When CaMgH4 (P21/m) is calculated with GGA-PBE, the a-axis lattice constant is 5.863 angstrom, the lattice parameter b is 3.652 angstrom and the c-axis length is 6.110 angstrom.
We ran GGA-PBE on Ga2AlB2P5 (R3m) and found that its a-axis lattice constant is 3.623 angstrom, its c-axis length is 45.08 angstrom, its ρ is 3.334 g cm⁻³, its average nearest-neighbor distance ⟨dNN⟩ is 2.148 angstrom and its closest atom–atom distance is 1.961 angstrom.
We ran GGA-PBE on intermetallic Fe3Ni2 (I4/mmm) and found that its a-axis lattice constant is 2.501 angstrom, its c-axis length is 18.23 angstrom, its ρ is 8.297 g cm⁻³, its average nearest-neighbor distance ⟨dNN⟩ is 2.501 angstrom and its closest atom–atom distance is 2.501 angstrom.
When substitutional B on the C site (site 3 of 4) in hafnium tantalum carbide Hf6TaC7 (C2/m) (doped with 7.14% boron) is calculated with GGA-PBE, the a-axis lattice constant is 10.86 angstrom, the lattice parameter b is 3.273 angstrom, the c-axis length is 9.823 angstrom, the mean distance between the dopant and its 6 nearest neighbours is 2.350 angstrom and the change in cell volume per atom is 0.716 %.
When GeSi13 (R3m) is calculated with GGA-PBE, the a-axis lattice constant is 3.880 angstrom and the c-axis length is 66.48 angstrom.
We ran r²SCAN on substitutional Nb on the Hf site in intermetallic HfAl (P4/mmm) (doped with 12.5% niobium) and found that its a-axis lattice constant is 2.966 angstrom, its c-axis length is 4.156 angstrom, its mean distance between the dopant and its 12 nearest neighbours is 2.932 angstrom and its change in cell volume per atom is -1.304 %.
We ran GGA-PBEsol on the lithium strontium indium phosphide LiSrIn3P4 (P-43m) and found that its a-axis lattice constant is 6.149 angstrom, its ρ is 4.021 g cm⁻³, its average nearest-neighbor distance ⟨dNN⟩ is 2.561 angstrom and its average bond length from In to its 4 closest atoms is 2.607 angstrom.
When kalsilite KAlSiO4 (P31c) is calculated with r²SCAN, the a-axis lattice constant is 5.151 angstrom and the c-axis length is 8.775 angstrom. When it is measured, a = 5.16, c = 8.71 Å (trigonal kalsilite, stuffed tridymite type, diffraction).
We ran LDA on potassium chloride (Pm-3m) and found that its a-axis lattice constant is 3.626 angstrom.
We ran GGA-PBEsol on Th2SbN2 (I4/mmm) (with -2% equibiaxial strain applied parallel to (001)) and found that its a-axis lattice constant is 3.930 angstrom and its c-axis length is 13.87 angstrom. When unstrained Th2SbN2 ((Na,Bi)2O2Cl type, I4/mmm) is measured, a = 4.049, c = 13.57 Å.
We ran GGA-PBE on iron (I4/mmm) (with -1% equibiaxial strain applied parallel to (001)) and found that its a-axis lattice constant is 2.395 angstrom and its c-axis length is 3.709 angstrom.
When substitutional B on the C site in beta-Mn-type Mo3Al2C (1 out of 4) is calculated with GGA-PBEsol, the a-axis lattice constant is 6.844 angstrom, the mean distance between the dopant and its 6 nearest neighbours is 2.203 angstrom and the change in cell volume per atom is 0.843 %.